* La3Y3Zn3AlSn2 in No. 44: MACE-MPA-0 (machine-learned potential) G_VRH 19.06 GPa, modulus of elasticity (Hill average) 51.16 GPa, VRH Poisson's ratio 0.342, isotropic aggregate V_P 3.640 km/s, polycrystalline transverse sound velocity 1.784 km/s, Debye temperature (elastic) 200.3 K
* Sr3InO in No. 221: DFT (r2SCAN) mean density of states in a window of roughly ±0.2 eV centred on E_F 0.846 states/eV per atom
* Ta2TiIr in Fm-3m: DFT (PBEsol) volume 15.9 Å^3/atom
* Pb3CdS4 in No. 166: DFT (PBEsol) volume 24.1 Å^3/atom
* Ca2RhZn3 in No. 166: DFT (PBEsol) mean density of states in a window of roughly ±0.2 eV centred on E_F 0.625 states/eV per atom, G_VRH 34.06 GPa, modulus of elasticity (Hill average) 88.84 GPa, single-crystal elastic constant C11 111.7 GPa, single-crystal elastic constant C12 51.03 GPa, single-crystal elastic constant C13 54.77 GPa
* Mg2Cd3S5 in No. 119, cell parameters taken from Mg2Cd3Se5: HSE12 computed min. direct gap 2.784 eV
* BaPtS in No. 194: DFT (PBEsol) mean density of states in a window of roughly ±0.2 eV centred on E_F 0.158 states/eV per atom
* Ac2NSeI in C2/m: r2SCAN+D3(BJ) E_f -2.03 eV/atom
* cadmium telluride in No. 160: DSH computed electronic band gap 1.82 eV; vs measured: CdTe (cubic, F-43m): band gap = 1.45 eV
* Rh2Sb in P63/mmc: DFT-LDA E_f -0.02 eV/atom
* ZnCd3S2Te2 in No. 8: PET-MAD-S 1.6+D3(BJ) (machine-learned potential) G_VRH 17.39 GPa, modulus of elasticity (Hill average) 46.86 GPa, VRH Poisson's ratio 0.347, isotropic aggregate V_P 3.702 km/s, polycrystalline transverse sound velocity 1.792 km/s, Debye temperature (elastic) 198.2 K
* Ir5Rh3 in No. 123: SevenNet-l3i5 (machine-learned potential) volume 14.5 Å^3/atom
* MgScAlO4 in Imma: DFT (r2SCAN) lowest ω_opt(Γ) (< 0 if imaginary) 157.4 1/cm
* wurtzite CdSe in P63mc, +1% biaxial strain in the (10-10) plane: DFT (PBEsol) volume 28.4 Å^3/atom; vs measured: unstrained CdSe (P63mc): volume = 28.05 Å³/atom (diffraction)
* Li2BaSbP in No. 107: DFT (PBEsol) lowest ω_opt(Γ) (< 0 if imaginary) 67.86 1/cm
* GaAl2N3 in No. 44, cell parameters taken from ScAl2N3: DFT (r2SCAN) computed min. direct gap 3.121 eV; vs measured: GaAl2N3 (alloy, P63mc): band gap = 4.87 eV (film, optical transmittance and reflectance)
* stannite copper cadmium germanium selenide in No. 121, +0.8% axial strain in the [100] direction: PET-OMat-S+D3(BJ) (machine-learned potential) lowest ω_opt(Γ) (< 0 if imaginary) 34.00 1/cm
* CsKNb2O6 in No. 160: DFT (r2SCAN) direction-averaged optical dielectric constant 4.582, polarization-averaged long-wavelength refractive index 2.141, signed birefringence (n_ε − n_ω) -0.156
* Ca3NbO4 in No. 13: DFT (PBEsol) volume 12.4 Å^3/atom
* Nb2TiSiC4 in P3m1: DFT (PBEsol) lowest ω_opt(Γ) (< 0 if imaginary) 85.39 1/cm
* CaSbO2Cl in No. 11, under biaxial strain of -1% in the (001) plane: DD-r2SCANH+SOC computed electronic band gap 5.46 eV
* molybdenum diarsenide in No. 12, (001) biaxial strain, ε_∥ = +1.6%, ε_⊥ = 0: DFT (r2SCAN) nearest-neighbor distance averaged over all atoms 2.576 Å, shortest center-to-vertex distance in the As coordination polyhedron 2.485 Å, maximum first-shell bond length around arsenic 2.991 Å
* molybdenum ditelluride in No. 187: TPSS computed electronic band gap 0.84 eV; vs measured: MoTe2 (phase not stated): band gap = 1.0 eV (approximate)
* Nb3Ti3Ge2Si in No. 189: DFT (PBEsol) volume 15.9 Å^3/atom
* CaGa2S3Se in P1: DFT (r2SCAN) total (electronic + ionic) dielectric constant 10.0
* VTaP2 in Imm2, on the lattice of VMoP2: DFT (PBEsol) (remark: doubtful) bulk resistivity at room temperature 21.3 μΩ-cm
* Pt5Pd3 in No. 166: DFT (r2SCAN) lattice parameter along the a axis 5.539 Å, length of lattice vector c 13.65 Å, ρ 17.79 g/cm^3, nearest-neighbor distance averaged over all atoms 2.770 Å
* CePdGa6 in No. 123: PBEsol+U+SOC maximum local spin moment 0.242 μB, max. abs. orbital moment on a single atom 0.261 μB
* AlBN2 in Pm, +2% uniaxial strain along [100], other dimensions held: RS-DDH computed electronic band gap 3.38 eV
* anatase hafnium oxide, at a pressure of 6 GPa: HSE06+BSE binding energy of the lowest zero-momentum exciton 0.541 eV
* PdGeS4 in No. 10: r2SCAN+rVV10 effective mass of electrons 0.36 m0
* Na2PtSe2 in Cmc21, -1.2% uniaxial strain along [010]: hybrid DFT (HSE06) computed min. direct gap 2.405 eV, elastic strain energy 0.338 meV atom⁻¹, uniaxial normal stress (compression negative) -0.406 GPa